DFT results

According to LAK, Al2BP3 (I-4m2) has a volume of 17.6 Å3/atom. According to r2SCAN, Ti2SiGe3 (P3m1) has a volume of 23.7 Å3/atom. According to WC, Ti3C2Si (P63/mmc) has a volume of 11.8 Å3/atom. As measured, Ti3C2Si (P63/mmc) has a volume of 12.06 Å³/atom (diffraction). According to PET-MAD-S 1.6 (machine-learned potential), GaAl2PAs2 (I-4m2) has a volume of 22.1 Å3/atom.